First-principles data

Ti2LiNaO4 (C2/m, no. 12)
functional: PBEsol
density of electronic states g(E) within roughly 0.2 eV on either side of the Fermi level: 0.440 states/eV per atom

ScNbSb2Cl2 (P-6m2), on the lattice of ScNbAs2Cl2
functional: PBE
density of electronic states g(E) within roughly 0.2 eV on either side of the Fermi level: 0.649 states/eV per atom

PtTiSe2Te2 (P-3m1, no. 164)
functional: WC
density of electronic states g(E) within roughly 0.2 eV on either side of the Fermi level: 0.586 states/eV per atom
spin polarization near the Fermi level: 43.19 %
largest local spin magnetic moment μ_spin: 0.259 μ_B

FeCrCN (P3m1, no. 156), (0001)-plane biaxial strain: -2.4%
functional: PBEsol
density of electronic states g(E) within roughly 0.2 eV on either side of the Fermi level: 0.609 states/eV per atom
mean magnitude of the group velocity on the Fermi surface: 2.581 10⁵ m/s
spin polarization near the Fermi level: -22.63 %
largest local spin magnetic moment μ_spin: 0.918 μ_B

Al5NiTi2 (P2, no. 3)
functional: PW91
density of electronic states g(E) within roughly 0.2 eV on either side of the Fermi level: 0.612 states/eV per atom

Ni2Pd2GeSi3 (Pm, no. 6), (001)-plane biaxial strain: -1%
functional: PBEsol
density of electronic states g(E) within roughly 0.2 eV on either side of the Fermi level: 0.349 states/eV per atom

NiCu3Al4 (P4/mmm)
functional: PBE
density of electronic states g(E) within roughly 0.2 eV on either side of the Fermi level: 0.228 states/eV per atom

GaSn2 (Fm-3m), on the lattice of AgSn2
functional: PBEsol
remark: doubtful
density of electronic states g(E) within roughly 0.2 eV on either side of the Fermi level: 0.637 states/eV per atom
mean magnitude of the group velocity on the Fermi surface: 10.04 10⁵ m/s

CuIr (P-6m2, no. 187), (0001)-plane biaxial strain: +2.25%
functional: PBEsol
density of electronic states g(E) within roughly 0.2 eV on either side of the Fermi level: 1.312 states/eV per atom
mean magnitude of the group velocity on the Fermi surface: 2.747 10⁵ m/s
elastic strain energy: 21.39 meV/atom
mean in-plane stress (negative in compression): 10.98 GPa

Ni5CoFe2 (Pmmm, no. 47), -2.4% biaxial strain in (100), no Poisson relaxation
functional: PBE
density of electronic states g(E) within roughly 0.2 eV on either side of the Fermi level: 0.634 states/eV per atom
spin polarization near the Fermi level: -53.32 %
largest local spin magnetic moment μ_spin: 2.725 μ_B

RuCo2TiSi4 (R-3m), on the lattice of RuCo2NiSi4
functional: PBE
density of electronic states g(E) within roughly 0.2 eV on either side of the Fermi level: 0.659 states/eV per atom

La2ScTa (Pmm2)
functional: SCAN
density of electronic states g(E) within roughly 0.2 eV on either side of the Fermi level: 1.131 states/eV per atom
mean magnitude of the group velocity on the Fermi surface: 2.706 10⁵ m/s

Al6CuRu2 (C2/m, no. 12), 5 GPa
functional: optB88-vdW
density of electronic states g(E) within roughly 0.2 eV on either side of the Fermi level: 0.205 states/eV per atom

W2Si3Ge (Amm2, no. 38), (001)-plane biaxial strain: +1.6%
functional: r2SCAN
density of electronic states g(E) within roughly 0.2 eV on either side of the Fermi level: 0.089 states/eV per atom
elastic strain energy: 10.72 meV/atom
mean in-plane stress (negative in compression): 7.617 GPa

As2IrCoO6 (P4mm, no. 99)
functional: r2SCAN
density of electronic states g(E) within roughly 0.2 eV on either side of the Fermi level: 0.272 states/eV per atom
spin polarization near the Fermi level: -18.01 %
largest local spin magnetic moment μ_spin: 2.432 μ_B

AlW3 (Immm, no. 71), under uniaxial strain of +3.6% in the [001] direction
functional: LDA
density of electronic states g(E) within roughly 0.2 eV on either side of the Fermi level: 0.687 states/eV per atom
mean magnitude of the group velocity on the Fermi surface: 3.892 10⁵ m/s

Mo (Fm-3m)
functional: WC
density of electronic states g(E) within roughly 0.2 eV on either side of the Fermi level: 1.250 states/eV per atom
mean magnitude of the group velocity on the Fermi surface: 5.510 10⁵ m/s

AuAg2AsCl6 (Fm-3m, no. 225)
functional: WC
density of electronic states g(E) within roughly 0.2 eV on either side of the Fermi level: 0.125 states/eV per atom

eta2-CuAl, under uniaxial strain of +2.4% in the [001] direction
functional: r2SCAN
density of electronic states g(E) within roughly 0.2 eV on either side of the Fermi level: 0.191 states/eV per atom

Ni2Hf2GeSi3 (Pm, no. 6)
functional: RPBE
density of electronic states g(E) within roughly 0.2 eV on either side of the Fermi level: 0.504 states/eV per atom

GeSi7 (R3, no. 146)
functional: r²SCAN+rVV10
density of electronic states g(E) within roughly 0.2 eV on either side of the Fermi level: 0.065 states/eV per atom

Heusler InMnNi2
functional: PBEsol
density of electronic states g(E) within roughly 0.2 eV on either side of the Fermi level: 0.698 states/eV per atom
mean magnitude of the group velocity on the Fermi surface: 4.548 10⁵ m/s
spin polarization near the Fermi level: -35.65 %
largest local spin magnetic moment μ_spin: 3.543 μ_B
measured: ordered moment = 3.7 μB (for Mn, 15 K, XMCD)

TiSSe (P-6m2)
functional: r²SCAN+rVV10
remark: doubtful
density of electronic states g(E) within roughly 0.2 eV on either side of the Fermi level: 0.242 states/eV per atom

In2AlNSb2 (I-4m2), -3% biaxial strain in the (001) plane
functional: LAK
remark: doubtful
density of electronic states g(E) within roughly 0.2 eV on either side of the Fermi level: 0.278 states/eV per atom
elastic strain energy: 13.59 meV/atom